Task: estimate the LDA (VWN) result for ZrCo<sub>2</sub>BSi [I4mm].
Answer: DOS within ~0.2 eV of E<sub>F</sub> 0.538 states/eV per atom

Q: What does PET-OMat-S (machine-learned potential) give for the titanium nitride Ti<sub>2</sub>N [P-3m1] (remark: doubtful: the cell is unstable against strain in DFT)?
A: The bulk modulus B<sub>0</sub> is 162 GPa.

Q: What does LDA give for rocksalt ScSe?
A: The DOS within ~0.2 eV of E<sub>F</sub> is 0.569 states/eV per atom and the average Fermi velocity is 6.868 10⁵ m/s.

Task: estimate the PBEsol result for PbSi<sub>3</sub>Ge<sub>4</sub> [P3m1].
Answer: formation enthalpy 0.16 eV/atom

Task: estimate the MS0 result for yttrium titanium boride (YTiB₄) [Pmma, no. 51] (superlattice with 2/2 periodicity) (remark: doubtful: it includes the strain energy of another functional's geometry).
Answer: formation enthalpy -0.69 eV/atom

Q: What does PBEsol give for Hf<sub>3</sub>Si<sub>3</sub>N<sub>8</sub> [R-3m] (remark: without LO-TO splitting)?
A: The ω<sub>max</sub>(Γ) is 893 1/cm.

Q: What does PBEsol give for intermetallic Y<sub>2</sub>Ir<sub>3</sub>Ga [R-3m]?
A: The lowest zone-center optical phonon frequency (negative if imaginary) is 55.33 1/cm, the e-ph resistivity at room temperature (I ∥ ab) is 49.50 μΩ·cm, the e-ph resistivity at room temperature (I ∥ c) is 21.73 μΩ·cm, the electron-phonon coupling strength λ is 0.455 and the mean free path of electrons at room temperature is 4.626 nm.

Q: What does PBEsol give for the calcium zirconium oxide CaZrO<sub>3</sub> [R3c]?
A: The V/N is 13.1 Å³/atom.
In experiments on CaZrO3 (Pm-3m), the volume is 12.99 Å³/atom (diffraction).

Q: What does PBEsol give for Pb3HgTe4 [Pm]?
A: The V/N is 38.8 Å³/atom.

Task: estimate the PBEsol+SOC result for intermetallic LaYSn<sub>2</sub> [Amm2].
Answer: DOS within ~0.2 eV of E<sub>F</sub> 0.714 states/eV per atom and average Fermi velocity 3.485 10⁵ m/s

Q: What does LDA give for the barium strontium antimonide BaSrSb [P4/nmm]?
A: The DOS within ~0.2 eV of E<sub>F</sub> is 1.625 states/eV per atom.

Task: estimate the PBE0 result for H<sub>2</sub>HgF<sub>4</sub> [C2/m] (at a pressure of 6 GPa).
Answer: theoretical direct gap E<sub>g</sub>,dir 5.309 eV

Q: What does PBEsol give for H-phase Ti<sub>2</sub>AlN?
A: The DOS within ~0.2 eV of E<sub>F</sub> is 0.460 states/eV per atom.

Q: What does PBEsol give for AgC2N3 [Pnma] (+2% biaxial strain in the (001) plane, other dimensions held)?
A: The theoretical electronic band gap is 3.40 eV.

Task: estimate the rev-vdW-DF2 result for alpha-MoTe<sub>2</sub> (under uniaxial strain of -1% in the [11-20] direction) (remark: without LO-TO splitting).
Answer: ω<sub>max</sub>(Γ) 284 1/cm
Experiment gives unstrained MoTe2 (P63/mmc) a highest zone-centre phonon of 290 cm⁻¹ (micro-Raman).

Task: estimate the MN12-SX result for Tl<sub>2</sub>HgSiSe<sub>4</sub> [I-42m] (biaxially strained by +3% in the (100) plane, cell otherwise fixed).
Answer: theoretical electronic band gap 1.92 eV

Q: What does BLYP give for KNaS2O5 [P21/m]?
A: The theoretical electronic band gap is 3.56 eV.

Q: What does r2SCAN give for HfHgSe2 [R-3m]?
A: The V/N is 31.2 Å³/atom.

Q: What does LDA give for MgScNO [P4/mmm] (under uniaxial strain of -2.4% in the [001] direction)?
A: The energy relative to the unstrained structure is 7.010 meV/atom and the uniaxial stress σ (positive in tension) is -9.421 GPa.

Q: What does PBEsol give for the copper cadmium aluminum sulfide CuCdAlS<sub>3</sub> [Cm] (under biaxial strain of +2% in the (001) plane)?
A: The lowest zone-center optical phonon frequency (negative if imaginary) is 60.88 1/cm.

Q: What does DSH give for TiGeO<sub>4</sub> [Cmmm] (under uniaxial strain of +0.75% in the [001] direction)?
A: The theoretical electronic band gap is 3.70 eV.

Task: estimate the r2SCAN+rVV10 result for Ca2PtO4 [Pbam] (remark: doubtful: it includes the strain energy of another functional's geometry).
Answer: formation enthalpy -2.28 eV/atom

Task: estimate the r2SCAN+D3(BJ)-ATM result for the zirconium molybdenum carbide Zr<sub>3</sub>Mo<sub>3</sub>C<sub>4</sub> [C2].
Answer: V/N 13.3 Å³/atom

Q: What does GFN1-xTB (tight binding) give for the tungsten molybdenum sulfide W<sub>2</sub>MoS<sub>6</sub> [Cm] (remark: doubtful: it relaxed to a cell whose proportions differ from the given one's by over 8%)?
A: The V/N is 17.1 Å³/atom.

Q: What does PET-OMAD-S (machine-learned potential) give for AgIn4AlSe8 [P-42m]?
A: The V/N is 27.3 Å³/atom.

Task: estimate the GFN1-xTB (tight binding) result for Al<sub>4</sub>P<sub>3</sub>Bi [R3m].
Answer: V/N 24.7 Å³/atom

Q: What does LDA give for NbP2 [C2/m]?
A: The V/N is 15.4 Å³/atom.

Task: estimate the SevenNet-0 (machine-learned potential) result for the lanthanum lutetium indium fluoride LaLuInF<sub>7</sub> [Amm2].
Answer: formation enthalpy -3.60 eV/atom

Q: What does r2SCAN+D3(BJ)-ATM give for intermetallic K<sub>2</sub>NaBi [P6<sub>3</sub>/mmc]?
A: The theoretical direct gap E<sub>g</sub>,dir is 0.433 eV.

Q: What does PBEsol give for intermetallic TiPtFeAl [I-4m2]?
A: The DOS within ~0.4 eV of E<sub>F</sub> is 0.517 states/eV per atom, the spin polarisation near the Fermi level is 55.86 %, the maximum zone-centre vibrational frequency of the computational cell is 347.2 1/cm and the largest single-site spin moment (m<sub>max</sub>) is 1.153 μ_B.

Task: estimate the PBEsol result for the strontium scandium oxide Sr<sub>2</sub>ScO<sub>4</sub> [I4/mmm].
Answer: lowest zone-center optical phonon frequency (negative if imaginary) 66.87 1/cm

Q: What does WC give for Li4CuNBrCl [Imm2] (+0.5% biaxial strain in the (010) plane)?
A: The V/N is 16.5 Å³/atom.